{"formula": "Al₃NP₂", "sg": "P6₃mc", "case": "under an applied pressure of 7.5 GPa", "xc": "r²SCAN+D4", "V/N [Å³ per atom]": 16}
{"formula": "BeAg2SnTe3Se", "sg": "P1", "xc": "PBEsol", "V/N [Å³ per atom]": 28}
{"formula": "1T-PtS2", "sg": "P-3m1", "experiment": "volume = 18.26 Å³/atom (diffraction)", "xc": "rVV10", "V/N [Å³ per atom]": 19}
{"formula": "Ba2In2O5", "sg": "Ima2", "case": "+1.2% uniaxial strain along [100]", "experiment": "unstrained Ba2In2O5 (Ima2): volume = 16.97 Å³/atom (diffraction)", "xc": "PET-MAD-S 1.6 (machine-learned potential)", "V/N [Å³ per atom]": 17}
{"formula": "In4AlAs3Sb2", "sg": "R3m", "case": "-0.75% biaxial strain in the (0001) plane", "xc": "r²SCAN", "V/N [Å³ per atom]": 30}
{"formula": "ordered Ge₀.₁₂₅Si₀.₈₇₅", "sg": "Cm", "case": "-0.8% (001) biaxial strain", "xc": "LC-ωPBE", "V/N [Å³ per atom]": 20}
{"formula": "Co₃ScB₂", "sg": "P6/mmm", "case": "uniaxial [112̄0] strain of +3%", "experiment": "unstrained Co3ScB2 (P6/mmm): volume = 10.23 Å³/atom (diffraction)", "xc": "MACE-MPA-0 (machine-learned potential)", "V/N [Å³ per atom]": 10}
{"formula": "LiGeN", "sg": "P63mc", "xc": "LDA", "V/N [Å³ per atom]": 12}
{"formula": "AuKCsCl", "sg": "R3m", "xc": "SCAN+rVV10", "V/N [Å³ per atom]": 38}
{"formula": "ordered KAl₀.₅Ga₀.₅Se₂", "sg": "I4̄", "xc": "r²SCAN", "V/N [Å³ per atom]": 29}
{"formula": "CuSrSi", "sg": "I4₁md", "xc": "HSE06", "V/N [Å³ per atom]": 22}
{"formula": "CuSr₂O₄", "sg": "I4/mmm", "xc": "r²SCAN", "V/N [Å³ per atom]": 13}